Computed values

Q: What does HSE06 give for Cu2GaAlO4 (space group P-3m1)?
A: The calculated band gap is 2.87 eV.
Experiment gives CuAl0.5Ga0.5O2 (alloy, R-3m) a band gap of 2.84 eV (optical absorption).

Task: estimate the r2SCAN result for La2O3 (space group Pbcn) (remark: doubtful: it includes the strain energy of another functional's geometry).
Answer: formation energy per atom -3.70 eV/atom
In experiments on La2O3 (P-3m1), the formation enthalpy is -1790 kJ/mol (298 K).

Q: What does PBE give for NiAs-type CrSb (space group P6_3/mmc) (at 10 GPa)?
A: The D(E) averaged from about 0.2 eV below to about 0.2 eV above EF is 0.562 states/eV per atom, the spin polarization P close to the Fermi level is 19.13 % and the highest spin magnetic moment among all atomic sites is 2.237 Bohr magnetons.
Experimentally, CrSb (B8_1 (NiAs type), P63/mmc) at ambient pressure has an ordered moment of 2.7 μB (for Cr, given as 2S, below Neel point, neutron diffraction).

Task: estimate the PBE result for PbZnSeTe (space group Fmmm).
Answer: D(E) averaged from about 0.2 eV below to about 0.2 eV above EF 0.330 states/eV per atom

Task: estimate the SevenNet-0 (machine-learned potential) result for InGaN2 (space group P6_3mc).
Answer: volume per atom 13.1 Å^3/atom

Task: estimate the revTPSS result for SnPtS2Se2 (space group C2/m) (remark: doubtful).
Answer: electron band mass 0.46 m0

Q: What does LDA give for ScNbO4 (space group Cmmm) (+3.6% shear strain between [100] and [001])?
A: The calculated Eg^dir is 2.168 eV.
As measured, unstrained ScNbO4 (monoclinic wolframite-type, P2/c) has a band gap of 4.8 eV (powder, UV-vis diffuse reflectance).

Task: estimate the LDA result for B2AsSb (space group P-4m2) (-2% biaxial strain in the (001) plane) (remark: without LO-TO splitting).
Answer: top zone-centre optical mode 708 cm⁻¹

Q: What does PBE give for Nd5Mn2Rh3 (space group I2_13)?
A: The unit-cell parameter a is 9.881 Å.

Task: estimate the PBEsol result for InGaAl4N6 (space group Cm) (-0.75% strain applied along the [010] axis).
Answer: strain energy per atom 0.584 meV/atom and σ_uniaxial (tensile > 0) -2.093 GPa

Q: What does PBEsol give for Sn2GeSi (space group P-4m2)?
A: The formation energy per atom is 0.09 eV/atom.

Q: What does PET-OMat-S (machine-learned potential) give for SrSnO3 (space group Imma) (+1.6% strain applied along the [100] axis)?
A: The strain energy per atom is 2.227 meV/atom and the σ_uniaxial (tensile > 0) is 3.217 GPa.

Q: What does PET-OMAD-S (machine-learned potential) give for Hg6S3Te2Se (space group P31m)?
A: The elastic tensor component C44 is 9.76 GPa, the Poisson's ratio (Voigt–Reuss–Hill average) is 0.383, the longitudinal wave speed cL in a polycrystal is 2.873 km s⁻¹, the transverse elastic wave velocity in the polycrystal is 1.252 km s⁻¹ and the elastic Debye temperature θD is 137.2 K.

Task: estimate the optB86b-vdW result for TaNbCN (space group P3m1).
Answer: formation energy per atom -0.43 eV/atom

Task: estimate the r2SCAN result for AlInGa4As6 (space group Cm) (under biaxial strain of +2.4% in the (001) plane).
Answer: calculated Eg^dir 0.632 eV

Task: estimate the PBE result for Sr2CoMoO6 (space group Fm-3m) (at 4.5 GPa).
Answer: volume per atom 12.1 Å^3/atom

Q: What does r2SCAN+rVV10 give for Pb2HfTiO6 (space group P4mm)?
A: The K0 is 134 GPa.

Q: What does HSE06@PBE give for a nanosheet of SbI3 (-0.8% equibiaxial in-plane strain)?
A: The IP is 6.52 eV.

Q: What does r2SCAN give for α-Pb3V2O8 (space group C2)?
A: The formation energy per atom is -2.11 eV/atom.
In experiments on Pb3V2O8 (P21/c), the formation enthalpy is -2374 kJ/mol (298 K).

Task: estimate the CHGNet 0.3.0 (machine-learned potential) result for C15 CaAl2 (space group Fd-3m) (at 2 GPa).
Answer: volume per atom 20.7 Å^3/atom
In the lab, CaAl2 (Fd-3m) at ambient pressure shows a volume of 21.49 Å³/atom (diffraction).

Task: estimate the PET-OMat-S (machine-learned potential) result for CdZnV2O7 (space group C2) (under biaxial strain of +0.75% in the (001) plane).
Answer: strain energy per atom 0.411 meV/atom and direction-averaged in-plane stress σip (positive for tension) 0.655 GPa

Task: estimate the PBE result for TiAl (space group P-6m2) (+3% biaxial strain in (0001), no Poisson relaxation).
Answer: D(E) averaged from about 0.2 eV below to about 0.2 eV above EF 1.386 states/eV per atom, average electron speed at the Fermi level 2.783 10⁵ m/s, strain energy per atom 19.24 meV/atom and direction-averaged in-plane stress σip (positive for tension) 6.043 GPa

Task: estimate the PBEsol result for Pb2SnTiO6 (space group P2_1/c) (under biaxial strain of -1.5% in the (001) plane).
Answer: unit-cell parameter a 7.923 Å, length of lattice vector b 5.547 Å, lattice parameter c 5.688 Å, ρ 8.994 g/cc, mean nearest-neighbour distance 2.089 Å and minimum first-shell distance around Pb 2.513 Å

Q: What does SevenNet-0 (machine-learned potential) give for CsInPb2F6 (space group R3)?
A: The Hill-averaged shear modulus GH is 5.83 GPa, the modulus of elasticity (Hill average) is 15.66 GPa, the elastic tensor component C11 is 33.98 GPa, the elastic tensor component C12 is 24.91 GPa, the elastic tensor component C13 is 11.48 GPa and the elastic tensor component C33 is 14.00 GPa.